HSE06 run on La4O5Te [P-3m1, No. 164] finished: computed smallest direct gap = 1.99 eV, computed band gap with SOC = 1.70 eV, mass per unit volume = 6.61 g/cm³, energy relative to competing phases = 80 meV atom⁻¹
HSE06 run on CsScSn [P4/nmm] finished: computed smallest direct gap = 1.24 eV
r²SCAN run on HgAsO3 [P-31m] finished: computed smallest direct gap = 2.10 eV
HSE06 run on CsI3Br3 [P1, No. 1] finished: computed smallest direct gap = 2.62 eV
HSE06 run on PtGaSe [P21/c, No. 14] finished: computed smallest direct gap = 0.92 eV, mass per unit volume = 10.24 g/cm³
HSE06 run on KSnCl3 [R3c, No. 161] finished: computed smallest direct gap = 2.86 eV
HSE06 run on SnSb2Te4 [R-3m, No. 166] finished: computed smallest direct gap = 0.28 eV
HSE06 run on Li4Cd3ZnP4 [P-4m2, No. 115] finished: computed smallest direct gap = 1.62 eV
HSE06 run on GaAlSb2 [Pmc21, No. 26] finished: computed smallest direct gap = 1.13 eV
HSE06 run on monoclinic double perovskite Sr2ScNbO6 finished: computed smallest direct gap = 4.61 eV
HSE06 run on WSF4 [I4mm, No. 107] finished: computed smallest direct gap = 4.75 eV
HSE06 run on OsSbP [Pmn21, No. 31] finished: computed smallest direct gap = 1.64 eV
HSE06 run on Na4TiO4 [Cmcm] finished: computed smallest direct gap = 4.92 eV
HSE06 run on TlVO2(TeO3) [Pna21, No. 33] finished: computed smallest direct gap = 3.56 eV
HSE06 run on Sr2BiTaO6 [C2/m, No. 12] finished: computed smallest direct gap = 3.59 eV
HSE06 run on NaBaIrH6 [F-43m, No. 216] finished: computed smallest direct gap = 4.59 eV
HSE06 run on FeSbTe [P21/c] finished: computed smallest direct gap = 1.30 eV
HSE06 run on SrYInTe3 [C2/m, No. 12] finished: computed smallest direct gap = 1.13 eV, mass per unit volume = 5.35 g/cm³, energy relative to competing phases = 46 meV atom⁻¹
HSE06 run on CsBiO2 [C2/c, No. 15] finished: computed smallest direct gap = 3.44 eV, mass per unit volume = 6.13 g/cm³
HSE06 run on ScAlO3 [R3c, No. 161] finished: computed smallest direct gap = 6.82 eV
HSE06 run on RbK(IO3)2 [Pm, No. 6] finished: computed smallest direct gap = 3.83 eV
HSE06 run on CdI2-type SiS2 finished: computed smallest direct gap = 2.85 eV
HSE06 run on NaH [P63/mmc, No. 194] finished: computed smallest direct gap = 5.09 eV
r2SCAN+rVV10 run on RbB2F7 [P1, No. 1] finished: computed smallest direct gap = 9.02 eV
HSE06 run on WO3 [P21/c, No. 14] finished: computed smallest direct gap = 3.13 eV [lab value: WO3 (monoclinic, P21/c): band gap = 2.8 eV]
HSE06 run on Pb2ScNbO6 [R3m] finished: computed smallest direct gap = 4.05 eV [lab value: Pb2ScNbO6 (alloy, Pm-3m): band gap = 3.2 eV (optical absorption edge)]
HSE06 run on CaPbI4 [Pmma, No. 51] finished: computed smallest direct gap = 2.44 eV
r2SCAN+rVV10 run on Bi3SnO7 [P1], no spin finished: computed smallest direct gap = 2.02 eV
HSE06 run on Ba3ZrTi2O9 [Cm, No. 8] finished: computed smallest direct gap = 3.90 eV
HSE06 run on elpasolite Rb2NaBiF6 finished: computed smallest direct gap = 6.45 eV, mass per unit volume = 4.59 g/cm³, energy relative to competing phases = 11 meV atom⁻¹
HSE06 run on cotunnite-type SnCl2 [Pnma, No. 62] finished: computed smallest direct gap = 4.22 eV [lab value: band gap = 3.9 eV (300 K, diffuse reflectance)]
HSE06 run on Ba15Be4O12Te7 [P-3m1, No. 164] finished: computed smallest direct gap = 2.79 eV